DFT results

| formula | symmetry | case | experimental value | functional | remark | result |
|---|---|---|---|---|---|---|
| NaCl-type TmAs | - | structure from r2SCAN relaxation | - | PBEsol with Hubbard-I f levels | - | theoretical bandgap energy 0.00 eV |
| TbB2 | P6/mmm | - | volume 12.20 Å³/atom (diffraction) | MACE-MPA-0 (a learned potential that was trained on PBE), at its own relaxed structure and not DFT's | - | V/N 12.1 A^3/atom |
| zinc-blende BP | F-43m | - | formation enthalpy -115.5 kJ/mol (cubic, 298 K) | HSEsol | - | ΔH_f -0.51 eV/atom |
| ReO3-type ScF3 | - | - | - | rev-vdW-DF2 | - | single-crystal elastic constant C33 243 GPa; single-crystal elastic constant C44 18.6 GPa; single-crystal elastic constant C66 18.6 GPa |
| inverse spinel Fe2MgO4 | Imma | - | Fe2MgO4 (spinel, Fd-3m): ordered moment 2.48 μB (for Fe, Fe3+ on octahedral B site, 14 mol% Mg on A sites, neutron diffraction) | HSE06+D3 | D3 may have made this false | spin moment at the Fe site 3.97 μB |
| B2 AlNi | Pm-3m | - | shear modulus 71.5 GPa (polycrystal, 295 K), Young's modulus 206 GPa (B2), Poisson's ratio 0.313 (polycrystal, 295 K), C11 212 GPa, C12 143.2 GPa (B2) | revTPSS | - | isotropic shear modulus 81.1 GPa; E_iso 211 GPa; isotropic transverse contraction ratio 0.302; single-crystal elastic constant C11 229 GPa; single-crystal elastic constant C12 152 GPa; single-crystal elastic constant C13 152 GPa |
| cubic Tl2O3 | - | - | formation enthalpy -390.4 kJ/mol (cubic, 298 K) | RPBE | - | ΔH_f -0.49 eV/atom |
| Sc2Cu2Sr3O5S2 | I4/mmm | structure from r2SCAN relaxation | optical gap 3.1 eV (polycrystal, direct, bulk sample) | B3LYP | - | theoretical minimum direct band gap 3.50 eV |
| hexagonal MgB2 | - | - | - | MS2 | without LO-TO splitting | highest phonon wavenumber at q = 0 (without LO–TO splitting) 733 1/cm |
| Ti2Na2As2O | I4/mmm | - | - | PBEsol | - | spin moment at the Ti site 0.22 μB |
| C16 Zr2Ni | I4/mcm | - | C11 159 GPa (CuAl2 (C16) type), C12 134 GPa (CuAl2 (C16) type), C13 85.7 GPa (single crystal, 293 K); Zr2Ni (I4/mcm): Young's modulus 76.82 GPa (polycrystal, film, nanoindentation) | optB88-vdW | - | isotropic shear modulus 19.2 GPa; E_iso 54.9 GPa; isotropic transverse contraction ratio 0.426; single-crystal elastic constant C11 166 GPa; single-crystal elastic constant C12 126 GPa; single-crystal elastic constant C13 93.3 GPa |
| gray Se | - | - | a = 4.366, c = 4.954 Å (powder, X-ray diffraction reference card) | HSEsol | - | a-axis length 4.333 Å; c 4.936 Å |
| double perovskite FeNaCs2Cl6 | Fm-3m | - | a = 10.278 Å (30 K, neutron powder diffraction) | PBE | - | a-axis length 10.524 Å |
| AgZr2 | I4/mmm | - | - | vdW-DF-cx | - | ΔH_f -0.13 eV/atom |
| Lu2O3 | Ia-3 | - | bulk modulus 144 GPa (powder, equation of state) | HSE06+D3 | - | bulk modulus 167 GPa |
| α-NaSbS2 | - | structure from r2SCAN relaxation | band gap 1.73 eV (monoclinic, powder, 300 K, UV-Vis diffuse reflectance) | CAM-B3LYP | - | theoretical bandgap energy 4.13 eV |
| thio-LISICON Li4GeS4 | - | - | band gap 4.13 eV (orthorhombic) | BEEF-vdW | - | theoretical bandgap energy 2.56 eV |
| tephroite (Mn2SiO4) | - | - | - | PBE0 | in its own antiferromagnetic order | total magnetic moment per atom 0.00 μB per atom |
| Al2Fe3Si3O12 | Ia-3d | - | shear modulus 98 GPa (garnet, 298 K), Young's modulus 241.8 GPa (almandine), Poisson's ratio 0.27 (almandine, 298 K, average over crystal directions), C11 304.8 GPa (almandine garnet, single crystal, 293 K, natural garnet), C12 112.3 GPa (almandine garnet, single crystal, 293 K, natural garnet) | r2SCAN+U | - | isotropic shear modulus 96.5 GPa; E_iso 245 GPa; isotropic transverse contraction ratio 0.272; single-crystal elastic constant C11 307 GPa; single-crystal elastic constant C12 114 GPa; single-crystal elastic constant C13 118 GPa |
| γ′-Fe4N | Pm-3m | - | a = 3.8 Å (γ' (cubic)) | vdW-DF2 | - | a-axis length 3.882 Å |
| CuP2 | P21/c | - | formation enthalpy -29 kcal/mol (298 K) | BLYP | - | ΔH_f -0.11 eV/atom |
| delafossite InCuO2 | - | - | - | HSE06 | - | highest vibrational frequency at Γ including longitudinal-transverse optical splitting 721 1/cm |
| TaKO3 | Pm-3m | - | bulk modulus 235 GPa (cubic perovskite, adiabatic) | HSE06 | - | bulk modulus 212 GPa |
| CoPS3 | C2/m | - | - | r2SCAN | - | ΔH_f -0.37 eV/atom |
| GaHfPd2 | Fm-3m | - | - | HSE06+D3 | - | total magnetic moment per atom 0.00 μB per atom |
| zincospiroffite (Zn2Te3O8) | - | - | - | r2SCANh | of the electrons alone, at long wavelengths | refractive index 1.96; birefringence 0.231 |
| cubic TiCaO3 | - | - | TiCaO3 (orthorhombic perovskite, Pnma): smallest direct gap 3.5 eV (Gamma-Gamma, approximate) | rVV10 | - | theoretical minimum direct band gap 2.33 eV |
| β-pyrochlore Os2CsO6 | - | - | Debye temperature 232 K (β-pyrochlore) | AM05 | - | speed of sound for longitudinal waves 5.83 km s⁻¹; transverse sound speed c_T 3.40 km s⁻¹; characteristic Debye temperature Θ 460 K |
| VNaSi2O6 pyroxene | - | - | volume 10.67 Å³/atom (diffraction) | r2SCANh | - | V/N 10.6 A^3/atom |
| ε-FeSi | - | - | highest zone-centre phonon 436 cm⁻¹ (cubic B20, Raman scattering) | rVV10 | without LO-TO splitting | highest phonon wavenumber at q = 0 (without LO–TO splitting) 464 1/cm |
| D024 TiPd3 | P63/mmc | - | formation enthalpy -260 kJ/mol (powder, direct synthesis calorimetry) | vdW-DF3-opt2 | - | ΔH_f -0.67 eV/atom |
| spinel CoCr2O4 | Fd-3m | - | formation enthalpy -1430 kJ/mol, or -2.12 eV/atom (298 K, thermochemical tables) | optB88-vdW | - | ΔH_f -1.91 eV/atom |